We ran PET-MAD-S 1.6 (machine-learned potential) on PbGe2C in R3m (+1.6% biaxial strain in the (11-20) plane) and found that its average volume per atom is 21.4 Å^3/atom.
We ran DFT (PBE) on TaSiC₂ in P3m1 ((0001) plane strained biaxially by +1.5%) and found that its average volume per atom is 12.6 Å^3/atom.
We ran DFT (PBEsol) on Zn₃Hg₃SeTe₅ in P3m1 ((0001) plane strained biaxially by +1.5%) and found that its average volume per atom is 30.7 Å^3/atom.
When spinel TiCo₂O₄ in Fd3̄m is calculated with DFT (PBEsol), the average volume per atom is 10.2 Å^3/atom.
When SrNaIn2 in Fm-3m is calculated with r2SCAN meta-GGA, the average volume per atom is 29.8 Å^3/atom.
When orthorhombic tridymite (SiO₂) in C222₁ is calculated with non-SCC DFTB (tight binding), the average volume per atom is 13.9 Å^3/atom. Experiment gives SiO2 (C2221) a volume of 15.08 Å³/atom (diffraction).
When zinc-blende AlP in F4̄3m ((001) plane strained biaxially by +1.6%) is calculated with DFT (PBE), the average volume per atom is 21.3 Å^3/atom.
We ran PET-OMat-S (machine-learned potential) on ordered In₀.₅Ga₀.₅N in P3m1 and found that its average volume per atom is 13.9 Å^3/atom.